First-principles data

We ran MACE-MPA-0 (machine-learned potential) on TaNbCo2Si2 (P-4m2) (remark: without LO-TO splitting) and found that its highest Γ-point phonon frequency is 286 cm⁻¹. We ran PET-OMAD-S (machine-learned potential) on ZrPdSi (F-43m) (remark: without LO-TO splitting) and found that its highest Γ-point phonon frequency is 272 cm⁻¹. When GaAl₃N₃P (P3m1) is calculated with r²SCAN+rVV10 (remark: without LO-TO splitting), the highest Γ-point phonon frequency is 822 cm⁻¹. We ran r²SCAN+SOC on V2Pt (Fmmm) (remark: without LO-TO splitting) and found that its highest Γ-point phonon frequency is 299 cm⁻¹. We ran MACE-MPA-0 (machine-learned potential) on Y₄BiP₂Se (P2/m) (remark: without LO-TO splitting) and found that its highest Γ-point phonon frequency is 276 cm⁻¹. When TaMoGe2Si2 (Amm2) is calculated with r2SCAN (remark: without LO-TO splitting), the highest Γ-point phonon frequency is 348 cm⁻¹. When Ni₅SiAs (P4/mmm) (-1% strain applied along the [001] axis) is calculated with PET-OMat-S (machine-learned potential) (remark: without LO-TO splitting), the highest Γ-point phonon frequency is 317 cm⁻¹. We ran PBEsol on PdAg₂Br₆ (P-31m) (remark: without LO-TO splitting) and found that its highest Γ-point phonon frequency is 211 cm⁻¹. We ran PET-OMAD-S (machine-learned potential) on ordered In₀.₅Ga₀.₅Se (Pmn2₁) (remark: without LO-TO splitting) and found that its highest Γ-point phonon frequency is 257 cm⁻¹. We ran PET-OMat-S (machine-learned potential) on GeSi₈C (R3m) ((10-10) in-plane biaxial strain of +1.5%) (remark: without LO-TO splitting) and found that its highest Γ-point phonon frequency is 710 cm⁻¹. We ran PBEsol on LaCoZn (P-6m2) (remark: without LO-TO splitting) and found that its highest Γ-point phonon frequency is 223 cm⁻¹. We ran PET-MAD-S 1.6 (machine-learned potential) on NaLiSnF₆ (P312) (remark: without LO-TO splitting) and found that its highest Γ-point phonon frequency is 567 cm⁻¹. We ran HSE06 on TiWPtAl₃ (Amm2) (remark: without LO-TO splitting) and found that its highest Γ-point phonon frequency is 378 cm⁻¹. When Ti₃Te₂ (I4/mmm) is calculated with optPBE-vdW (remark: without LO-TO splitting), the highest Γ-point phonon frequency is 276 cm⁻¹. We ran rigid-ion Morse (force field) on Ca₂ZnO₃ (P-3m1) (remark: without LO-TO splitting) and found that its highest Γ-point phonon frequency is 634 cm⁻¹. We ran PBEsol on Y₃Zn₂CdIn₆ (C2/m) (+2% strain applied along the [010] axis) (remark: without LO-TO splitting) and found that its highest Γ-point phonon frequency is 189 cm⁻¹. When InGaO₃ (R3c) ((0001) in-plane biaxial strain of +1.5%) is calculated with r2SCAN (remark: without LO-TO splitting), the highest Γ-point phonon frequency is 637 cm⁻¹. When Ti₂VC₂ (R-3m) is calculated with PET-OMat-S (machine-learned potential) (remark: without LO-TO splitting), the highest Γ-point phonon frequency is 652 cm⁻¹. When YAgTe₂ (P3m1) is calculated with PBEsol (remark: without LO-TO splitting), the highest Γ-point phonon frequency is 173 cm⁻¹. We ran rVV10 on W₂OF₈ (C2/m) ((001) in-plane biaxial strain of +2.4%) (remark: without LO-TO splitting) and found that its highest Γ-point phonon frequency is 805 cm⁻¹. When PdSe2 (orthorhombic puckered pentagonal layered, Pbca) is measured, the highest zone-centre phonon is 271.5 cm⁻¹ (300 K, Raman). When PdSe₂ (P2₁/c) is calculated with optB88-vdW (remark: without LO-TO splitting), the highest Γ-point phonon frequency is 231 cm⁻¹. We ran r2SCAN on BaSr2NbSn2O9 (P3m1) (remark: without LO-TO splitting) and found that its highest Γ-point phonon frequency is 673 cm⁻¹. When TiTe (I4₁md) (lattice fixed to that of HfTe) is calculated with PBEsol (remark: without LO-TO splitting), the highest Γ-point phonon frequency is 209 cm⁻¹. When Cs₂TlInBr₄ (P2/m) is calculated with PBEsol (remark: without LO-TO splitting), the highest Γ-point phonon frequency is 90 cm⁻¹. We ran PBEsol on Ti₄AlC₂S (P-6m2) (remark: without LO-TO splitting) and found that its highest Γ-point phonon frequency is 648 cm⁻¹. When VGaF6 (R-3) (+0.75% biaxial strain in the (0001) plane) is calculated with LDA (remark: doubtful: it relaxed to a cell whose proportions differ from the given one's by over 8%; without LO-TO splitting), the highest Γ-point phonon frequency is 617 cm⁻¹. When BeHg₃S₂Se₂ (Fmm2) (+2% biaxial strain parallel to (001), zero out-of-plane strain) is calculated with PBEsol (remark: without LO-TO splitting), the highest Γ-point phonon frequency is 493 cm⁻¹. We ran HSE06 on BaMgC₂O₆ (R-3) (remark: without LO-TO splitting) and found that its highest Γ-point phonon frequency is 1491 cm⁻¹. When Zn2SnSiAs4 (I-42m) (at 1.5 GPa) is calculated with PBEsol (remark: without LO-TO splitting), the highest Γ-point phonon frequency is 413 cm⁻¹. When Sr3Fe2PbO9 (P-3m1) is calculated with PET-OMat-S (machine-learned potential) (remark: without LO-TO splitting), the highest Γ-point phonon frequency is 669 cm⁻¹. When CsBr₂ (C2/m) is calculated with HSE06 (remark: without LO-TO splitting), the highest Γ-point phonon frequency is 244 cm⁻¹. When MnCo2Ge (Fm-3m) (at 10 GPa) is calculated with AM05 (remark: without LO-TO splitting), the highest Γ-point phonon frequency is 299 cm⁻¹.